First-principles data

formula, space group, case, measured, method, remark, result
SnCuPF, P4/mmm, -, -, PBEsol, -, DOS near E_F (about ±0.2 eV) 0.144 states/eV per atom
Ba5P4 (barium phosphide), Pnma, uniaxial strain ε = +1.6% along [001], -, PBE, -, calculated E_g 0.92 eV
TaW3Se8, Pmm2, -1.5% biaxial strain in the (010) plane, -, PBEsol, doubtful, DOS near E_F (about ±0.4 eV) 0.270 states/eV per atom
intermetallic Pd2In3Al, Cmmm, -, -, PET-OMat-S (machine-learned potential), -, bulk elastic modulus 74 GPa
Zn3In2S6 (zinc indium sulfide), P3m1, +1.2% isotropic strain within the (0001) plane, unstrained Zn3In2S6 (P3m1): band gap = 2.8 eV (optical absorption), r2SCAN+D4, -, calculated smallest direct gap 0.432 eV
V5Mn5Si6 (vanadium manganese silicide), P31m, -, -, r2SCAN, not the ground state; doubtful: it includes the strain energy of another functional's geometry, formation energy -0.44 eV/atom
CsW3Cl9 (cesium tungsten chloride), P-3, -1.6% isotropic strain within the (0001) plane, -, optB88-vdW, "doubtful: the average over energy may be far from the value at the Fermi level itself, and can even change the other way", DOS near E_F (about ±0.4 eV) 0.358 states/eV per atom
Hf2ZrCN2, Imm2, -, -, PET-OMat-S (machine-learned potential), -, average volume per atom 12.1 Å3/atom
Mo3ReS8 (molybdenum rhenium sulfide), Imm2, uniaxial strain ε = -1.5% along [100], -, rev-vdW-DF2, -, average volume per atom 17.9 Å3/atom
Ga3AlN4, P3m1, "+2.4% biaxial strain in the (10-10) plane, other dimensions held", "Ga3AlN4 (alloy, P63mc): band gap = 3.95 eV (film, 106 nm, 300 K, spectroscopic ellipsometry)", HSE06@PBE, -, calculated smallest direct gap 3.157 eV
goethite (HFeO2), -, -, "volume = 8.55 Å³/atom (298 K, diffraction)", SevenNet-0 (machine-learned potential), -, average volume per atom 8.9 Å3/atom
intermetallic Co3Zn6Al4, P63/mmc, -, -, PBE, -, formation energy -0.20 eV/atom